## MgInIO6 (P-31c)
r2SCAN results
volume per atom: 11.8 Å3/atom

## C10H10Br4 (P21/c)
r2SCAN+rVV10 results
volume per atom: 12.2 Å3/atom
lab value: volume 12.87 Å³/atom (298 K, diffraction)

## La2Ag2O5 (C2/m)
r2SCAN results
volume per atom: 15.2 Å3/atom

## Cs3ZnH5 (I4/mcm)
r2SCAN results
volume per atom: 23.1 Å3/atom

## C14H12ClNO2 (P-1)
r2SCAN+rVV10 results
volume per atom: 9.4 Å3/atom

## Sc2CS (R-3m)
r2SCAN results
volume per atom: 15.3 Å3/atom

## FrHgSn (Cm)
r2SCAN results
volume per atom: 40.4 Å3/atom

## Na2S (Pnma)
r2SCAN results
volume per atom: 21.1 Å3/atom
lab value: Na2S (Fm-3m): volume 23.39 Å³/atom (diffraction)

## Ca5Bi6O8Br12 (Immm)
r2SCAN results
volume per atom: 23.9 Å3/atom

## CuMgF5 (C2/c)
r2SCAN results
volume per atom: 11.6 Å3/atom

## Li2AgUCl8 (P-1)
r2SCAN+U results
volume per atom: 27.8 Å3/atom

## LaNi4Au8 (I4/mmm)
r2SCAN results
volume per atom: 16.6 Å3/atom

## Pt2Zn13 (P-1)
r2SCAN results
volume per atom: 14.5 Å3/atom

## CsAg2P6O18 (C2/m)
r2SCAN results
volume per atom: 14.9 Å3/atom

## Ca2Ag4ZnGa3 (P-4m2)
r2SCAN results
volume per atom: 20.4 Å3/atom

## Sr2Rh3CuBi4 (P-4m2)
r2SCAN+rVV10 results
volume per atom: 23.9 Å3/atom

## C3N (Cmmm)
r2SCAN+rVV10 results
volume per atom: 12.4 Å3/atom

## La2Pd12Sb7 (P-3)
r2SCAN results
volume per atom: 19.9 Å3/atom

## Y5RuRh4 (P4/mmm)
r2SCAN results
volume per atom: 19.9 Å3/atom

## Nd2Fe12P7 (P-6)
r2SCAN results
volume per atom: 13.2 Å3/atom
lab value: volume 13.16 Å³/atom (diffraction)

## AgAu3Sn (Cmcm)
r2SCAN results
volume per atom: 19.0 Å3/atom

## Rh3Pt3Zn2 (Pmmm)
r2SCAN results
volume per atom: 14.2 Å3/atom

## Ba2Sn3Sb (Fmmm)
r2SCAN results
volume per atom: 36.7 Å3/atom

## NaBa4Ge3S10Cl (P6_3)
r2SCAN+rVV10 results
volume per atom: 26.6 Å3/atom
lab value: volume 26.21 Å³/atom (293 K, diffraction)

## potassium hexafluoroniobate(V) (P4_2/mcm)
r2SCAN results
volume per atom: 16.7 Å3/atom
lab value: KNbF6 (P-4c2): volume 16.85 Å³/atom (diffraction)

## Ti2RhPd9 (P4/mmm)
r2SCAN results
volume per atom: 14.8 Å3/atom

## Y2ZrO5 (Pnma)
r2SCAN results
volume per atom: 11.8 Å3/atom

## Sc2Al3Ge (R-3m)
r2SCAN results
volume per atom: 17.6 Å3/atom

## Ag4Zn3Al2 (P-1)
r2SCAN results
volume per atom: 15.7 Å3/atom

## RbKH2Br4 (I422)
r2SCAN+rVV10 results
volume per atom: 28.0 Å3/atom

## V2BC (Cmcm)
r2SCAN results
volume per atom: 9.1 Å3/atom

## Rb5SrNbP4 (Cc)
r2SCAN+rVV10 results
volume per atom: 33.4 Å3/atom